Computed values

compound, space group, system, method, remark, result, observed
Gd4O4SeS, "C2/m, No. 12", -, mBEEF, -, maximum local spin moment 6.829 μB, -
BaMn2Bi2, "I4/mmm, No. 139", at 1.5 GPa, r2SCAN+rVV10, -, maximum local spin moment 4.310 μB, "BaMn2Bi2 (I4/mmm): ordered moment = 3.83 μB (for Mn, at 4 K, by neutron diffraction, on a single crystal)"
manganese metasilicate (MnSiO3), "R-3, No. 148", +0.8% biaxial strain in the (0001) plane, PBEsol, -, maximum local spin moment 4.112 μB; ΔE vs. the undeformed cell 1.618 meV atom⁻¹; direction-averaged in-plane stress σip (positive for tension) 3.428 GPa, -
rhombohedral lanthanum ferrite, -, -1.2% biaxial strain in the (0001) plane, HSE06, -, maximum local spin moment 4.181 μB, "unstrained LaFeO3 (orthorhombic perovskite, Pnma): ordered moment = 4.4 μB (for Fe, neutron diffraction)"
Sr2CrNbO6, "C2/m, No. 12", at 4 GPa, PBEsol, not the ground state, maximum local spin moment 2.316 μB, -
manganese hexafluorozirconate (MnZrF6), "R-3, No. 148", on the lattice of MnVF6, PBEsol, -, maximum local spin moment 4.297 μB, -
MgLa2VO6, "R-3, No. 148", -, r2SCAN+D3(BJ), -, maximum local spin moment 0.828 μB, -
Mn7S3Te4, "Imm2, No. 44", on the lattice of Zn7S3Te4, HSE06, -, maximum local spin moment 4.581 μB, -
nickel orthosilicate spinel, -, +1.5% biaxial strain in the (111) plane, TPSS, -, maximum local spin moment 1.610 μB, "unstrained Ni2SiO4 (Pnma): ordered moment = 2.03 μB (for Ni, 2 K, neutron powder diffraction)"
ZrMn2S6, "P-3m1, No. 164", -, LDA, -, maximum local spin moment 2.885 μB, -
Mg3VO4, "P2/c, No. 13", -3.6% biaxial strain in the (100) plane, mTASK, -, maximum local spin moment 2.654 μB, -
SnVS3Se, "P3m1, No. 156", -, LAK, -, maximum local spin moment 1.333 μB, -